Computed values

Calculations on HfSnO$_{4}$ in Cmmm, #65 (gap: G0W0, wavelength: 589, thickness: 500) with r2SCAN with independent particles and G0W0's gap, where absorption reaches 1 per μm (remark: 0.64 eV above the gap) yield a threshold energy hν for an absorption coefficient of 1 per micron of 5.29 eV.
With r2SCAN+rVV10, we obtain for Sr2NdRuO6 in C2/m an electron density-of-states effective mass of 2.04 m₀, a valence-band DOS effective mass of 8.27 m₀, a smallest vertical gap to the next band up among states near the conduction band edge of 0.35 eV, a minimum directional electron effective mass of 0.64 m₀, a largest principal value of the conduction-band effective mass tensor of 1.17 m₀ and a splitting between the spin-up and spin-down conduction band minima of 0.00 eV.
Calculations on the (001) surface of Ti2Ni3Cu3 in Pmm2 (slab: large) with BEEF-vdW, on RPBE's structures yield a Cl adsorption energy (BEEF-vdW) of -1.60 eV, a BEEF-vdW-computed energy of adsorption for OH of -0.94 eV and a ΔΔE_ads(Cl − OH) from DFT with BEEF-vdW of -0.66 eV.
With r²SCAN, we obtain for FeGaTeO$_{6}$ in P$\bar{3}$1c, #163 an incompressibility of 187 GPa.
With r²SCAN, we obtain for the (221) surface of Fe7Co4Ga in C2/m a workfunction of 4.84 eV.
Calculations on Ti3VN4 in Pm-3m with r²SCAN yield a ΔH$_{f}$ of -1.79 eV atom⁻¹.
With HSE, we obtain for MgGa2SiN4 in I-42m a calculated electronic band gap of 4.22 eV.
Calculations on LaCoAl$_{4}$ in Pmma, #51 (compare: mixture) with RPBE against the same mixture relaxed again yield a RPBE energy relative to the mixture of competing phases of -20 meV per atom.
Calculations on TiMn$_{8}$Ni$_{9}$Al$_{18}$ in C2/m, #12 with r²SCAN yield a ρ of 5.37 g/cm^3, an energy relative to competing phases of 18 meV per atom, a cohesive energy of 4.30 eV atom⁻¹ and a DOS at E$_{F}$ of 0.40 per eV per atom.
Calculations on calcium pyrotantalate in P2$_{1}$/c, #14 with r²SCAN yield a ρ of 5.74 g/cm^3, an energy relative to competing phases of 146 meV per atom and a cohesive energy of 6.81 eV atom⁻¹.
Calculations on Li$_{2}$MnN$_{2}$ in Ibam, #72 with r²SCAN yield a mean atomic volume of 10.0 Å³/atom.
With r2SCAN+D4, we obtain for AlGeSe$_{3}$ in P$\bar{3}$1m, #162 a ρ of 4.73 g/cm^3 and an energy relative to competing phases of 12 meV per atom.
Calculations on the (10$\bar{1}$0) surface plane of Zr$_{6}$N in P$\bar{3}$1m, #162 with r2SCAN+rVV10 yield a workfunction of 3.17 eV.
Calculations on La5CuBi3 in P63/mcm with r2SCAN+rVV10 (remark: with spin-orbit coupling) yield an energy relative to competing phases of 34 meV per atom.
Calculations on the (01$\bar{1}$8) surface plane of KV$_{2}$Te$_{3}$ in R$\bar{3}$m, #166 with r2SCAN+rVV10 yield a specific surface energy of 0.48 J/m^2.
With r2SCAN+rVV10, we obtain for InS in R-3m (remark: no self-trapped carrier was found) a STH binding energy of 0.00 eV.
With r²SCAN, we obtain for ZnTi6N4 in P-3m1 a ρ of 5.34 g/cm^3, an energy relative to competing phases of 65 meV per atom, a cohesive energy of 5.92 eV atom⁻¹ and a DOS at E$_{F}$ of 0.56 per eV per atom.
Calculations on HfMoSb$_{4}$ in Cm, #8 with HSE yield a ρ of 9.30 g/cm^3 and an energy relative to competing phases of -5 meV per atom.
Calculations on the (110) surface plane of δ-NiIn in Pm$\bar{3}$m, #221 with r²SCAN (remark: on (110), O next to In and Ni, H to Ni) yield a r2SCAN final-state (FS) energy of H$_{2}$O split into neighbouring adsorbates of -0.15 eV.
Calculations on orthorhombic perovskite sodium tantalum oxide in Pnma, #62 with r²SCAN yield a single-particle level of the hole polaron measured from the VBM of 1.79 eV and a STH binding energy of 0.597 eV.
With TASK, we obtain for ilmenite-type zinc tin trioxide in R$\bar{3}$, #148 a calculated difference between the minimum direct gap and the fundamental gap with the TASK functional of 0.06 eV.
With r²SCAN, we obtain for MoMn3Ni12 in Im-3m a largest local moment of 3.66 μB, a μ$_{0M}$ of 1.09 T, an abs(P(E$_{F}$)) of 31 % and a FM stabilisation energy against the most favourable competing order of 39 meV per magnetic atom.
In experiments on LiIn (Fd-3m), the volume is 19.53 Å³/atom (diffraction). With r²SCAN, we obtain for LiIn in Fd$\bar{3}$m, #227 a mean atomic volume of 19.9 Å³/atom.
Calculations on niobium(II) sulfide in P$\bar{6}$m2, #187 with r2SCAN, with faces that a learned potential relaxed and DFT didn't yield an E$_{f}$ (5 nm NP, from slabs relaxed by MLIP, not DFT) of -0.880 eV atom⁻¹.
Calculations on Mg$_{8}$Hg$_{7}$GeSi$_{16}$As$_{32}$ in I$\bar{4}$, #82 with r2SCANh yield a magnetization M of 0.00 μ_B/atom.
Calculations on orthorhombic La$_{2}$CoO$_{4}$ in Cmce, #64 with r²SCAN yield an A({001})/A$_{total}$ from the Wulff construction of 8.6 %.
With r²SCAN, we obtain for ZnTiNb$_{2}$O$_{8}$ in P2, #3 a mean atomic volume of 11.1 Å³/atom.
With r²SCAN, we obtain for TmPdGa$_{5}$ in P4/mmm, #123 a G of 40 GPa and a tensile modulus of 105 GPa.
With GGA-PBEsol, we obtain for SrNi$_{2}$Cd in Pmma, #51 a magnetization M of 0.00 μ_B/atom.
Calculations on MoAs in P-6m2 with r²SCAN yield a ΔH$_{f}$ of -0.27 eV atom⁻¹.
With r2SCANh, we obtain for In$_{24}$Al$_{7}$SbN$_{32}$ in P1, #1 a ΔH$_{f}$ of -0.35 eV atom⁻¹.
With GGA-PBEsol, we obtain for YFe2GaC in Cmcm a mean atomic volume of 13.6 Å³/atom.